DFT results

compound	space group	system	functional	remark	result	experiment
HP3-SiS₂(110) surface	-	thickness t = 9.7 Å	LDA	-	ionization potential 6.87 eV	-
α-quartz SiO2	P3121	-	PBE	-	calculated bandgap 5.87 eV	band gap 8.9 eV (α-quartz)
cubic Laves phase HfZn₂	-	In substitutional on Zn, 1 of 16 replaced	r2SCAN	-	ΔE_sub 0.25 eV	-
HfNi3	P63/mmc	Ta substituting for Hf, 1 in 6	PBEsol	-	density of states N(E) averaged over approximately EF ± 0.4 eV 0.386 states/eV per atom	-
RbSO2F	P21/m	-	HSE06	-	calculated largest gap near EF 5.768 eV; calculated energy of the lowest unoccupied state relative to the highest occupied state 5.768 eV	-
NbSnS₃Se	Cm, monoclinic	atomically thin sheet, 2L	rVV10	-	electron affinity 5.67 eV	-
InAlO₃	R3c, rhombohedral	neutral In vacancy, 40-atom simulation cell	PBEsol	-	total spin magnetic moment of the cell 3 Bohr magnetons; highest spin magnetic moment among all atomic sites 0.378 Bohr magnetons	-
tetragonal γ-LiAlO₂	-	Zn substitutional on Li, 1 of 8 replaced	PBEsol	-	ΔE_sub 3.99 eV	-
InBNP	P3m1	(11-20) surface, 5.1 Å film	r2SCAN	-	E_surf 0.85 J/m²	-
ordered In₀.₂Ga₀.₈As	R3m, rhombohedral	-	MACE-MPA-0 (machine-learned potential)	-	lowest zone-centre optic mode frequency (negative when imaginary) 35.49 cm^-1	-
PtAgCu₂(110) surface	Pmm2, orthorhombic	thickness t = 6.6 Å	LDA	doubtful	density of states N(E) averaged over approximately EF ± 0.2 eV 0.373 states/eV per atom	-
Mn₂AlSb(001) surface	P2₁, monoclinic	thickness t = 9.9 Å	PBE	-	vacuum work function 4.15 eV	-
Ti₂NbN₃(001) surface	I4/mmm, tetragonal	thickness t = 12.8 Å	PET-OMat-S (machine-learned potential)	-	E_surf 1.16 J/m²	-
zinc-blende CdSe(110) surface	F-43m, cubic	thickness t = 8.6 Å	PBE+D4	-	ionization potential 5.72 eV	CdSe (phase not stated): ionisation energy 6.62 eV (single crystal, (110) face, 1x1 surface)
Cs₂CoS₂	Ibam, orthorhombic	-	PBE	-	ΔEf -0.78 eV atom⁻¹	-
GeO2	C2221	(110) surface, 13.2 Å film	PBEsol	-	mean nearest-neighbour (NN) spacing 1.721 Å; height difference between the highest and lowest nuclei in the film 12.56 Å; minimum interatomic distance 1.647 Å	-
TaNbO₅(010) surface	P2₁/m, monoclinic	thickness t = 5.7 Å	HSE06@PBE	-	calculated smallest direct gap 4.522 eV	-
TiW₄	C2/m, monoclinic	-	PBEsol	-	minimum interatomic distance 2.702 Å	-
Hf₂Au	I4/mmm, tetragonal	-	r2SCAN	-	cell volume per atom 20.3 Å^3/atom	volume 20.19 Å³/atom (diffraction)
rock-salt LuS	Fm-3m	-	WC	-	ΔEf -2.05 eV atom⁻¹	formation enthalpy -416.6 kJ/mol (powder, 298 K, Knudsen effusion mass spectrometry with Gibbs-Duhem integration)
CeRuPO(100) surface	P4/nmm, tetragonal	thickness t = 8.0 Å	PBE	-	E_surf 1.50 J/m²	-
Ba₂LaNbO₆(010) surface	C2/m, monoclinic	thickness t = 6.1 Å	PBE	-	ionization potential 4.58 eV	-
HfTiN2	P4/mmm	-	LDA	-	density of states N(E) averaged over approximately EF ± 0.2 eV 0.393 states/eV per atom; Fermi-surface average of vF 7.611 10⁵ m/s	-
ZrPtGe₂(100) surface	Pmn2₁, orthorhombic	thickness t = 6.2 Å	PBE	-	mean nearest-neighbour (NN) spacing 2.656 Å; height difference between the highest and lowest nuclei in the film 4.575 Å; minimum interatomic distance 2.578 Å	-